Simulation summary

Compound  Symmetry  Case  Theory  Remark  Result  lab value
LaAuSb₂ (lanthanum gold antimonide)  P4/nmm  (1 0 0) surface, 4.4-Å-thick slab  PET-OMat-S (machine-learned potential)  -  specific surface energy 0.60 J/m²  -
TaVO₅ (tantalum vanadium oxide)  P2₁/m  -  PET-OMAD-S (machine-learned potential)  -  mean atomic volume 12.8 A^3/atom  TaVO5 (Pnma): volume 16.19 Å³/atom (diffraction)
AgBi₂S₃Br  P2₁/m  (0 1 0) surface, 8.0-Å-thick slab  PBE+D3(BJ)  doubtful: it includes the strain energy of another functional's geometry  specific surface energy 0.63 J/m²  -
CuZnS₂ (copper zinc sulfide)  P3m1  neutral copper-on-zinc antisite, +2% biaxial (0001) strain, 36-atom supercell, elemental reference states  PET-MAD-S 1.6 (machine-learned potential)  -  E_f 1.47 eV  -